Computed values

Within DFT (LDA), PbSnSSe in P4/mmm ([110] axis strained uniaxially by -1%) (remark: without LO-TO splitting) is found to have a highest Γ-point phonon frequency of 123 cm-1.
alpha-titanium in P6₃/mmc (+1.5% [11̄00] uniaxial strain, lateral dimensions fixed) was studied in DFT (LDA) (remark: without LO-TO splitting), where its highest Γ-point phonon frequency equals 196 cm-1.
Y₂PF₃ in Cmmm (pressure: 2 GPa) was studied in PET-MAD-S 1.6 (machine-learned potential) (remark: without LO-TO splitting), where its highest Γ-point phonon frequency equals 530 cm-1.
Within DFT (PBEsol), intermetallic ZrIn in Pm3̄m (remark: without LO-TO splitting) is found to have a highest Γ-point phonon frequency of 173 cm-1.
Within DFT (PBEsol), GeHfO3 in Pm-3m (remark: without LO-TO splitting) is found to have a highest Γ-point phonon frequency of 648 cm-1.
Sr₂AlNbO₆ (strontium aluminum niobate) in P4/mmm was studied in SevenNet-l3i5 (machine-learned potential) (remark: without LO-TO splitting), where its highest Γ-point phonon frequency equals 733 cm-1.
scandium indium aluminum nitride (Sc₃InAlN₅) in Cm was studied in DFT (r2SCAN) (remark: without LO-TO splitting), where its highest Γ-point phonon frequency equals 661 cm-1.
AlNbO₄ (aluminum niobate) in Pnc2 was studied in MACE-MPA-0 (machine-learned potential) (remark: without LO-TO splitting), where its highest Γ-point phonon frequency equals 830 cm-1.
Within rVV10, intermetallic NbW in Pm3̄m (remark: without LO-TO splitting) is found to have a highest Γ-point phonon frequency of 229 cm-1.
Within PET-OMat-S (machine-learned potential), hexagonal close-packed nickel (remark: without LO-TO splitting) is found to have a highest Γ-point phonon frequency of 292 cm-1.
SnGeSeTe in R3m ([0001] axis strained uniaxially by +1%) was studied in MACE-MPA-0 (machine-learned potential) (remark: without LO-TO splitting), where its highest Γ-point phonon frequency equals 170 cm-1.
Measurements on CdTe (F-43m) find a highest zone-centre phonon of 141 cm⁻¹ (Raman scattering). rock-salt CdTe in Fm-3m was studied in DFT (LDA) (remark: without LO-TO splitting), where its highest Γ-point phonon frequency equals 102 cm-1.
Within DFT (PBE), intermetallic MoRu₂Al in Fm3̄m (remark: without LO-TO splitting) is found to have a highest Γ-point phonon frequency of 305 cm-1.
Ge₇Si₅ in C2 was studied in DFT (r2SCAN) (remark: without LO-TO splitting), where its highest Γ-point phonon frequency equals 467 cm-1.
barium zirconium tin oxide (Ba₂ZrSnO₆) in P4/mmm was studied in MACE-MPA-0 (machine-learned potential) (remark: without LO-TO splitting), where its highest Γ-point phonon frequency equals 687 cm-1.
Within MEAM (force field), L10 NiFe in P4/mmm (remark: without LO-TO splitting) is found to have a highest Γ-point phonon frequency of 263 cm-1.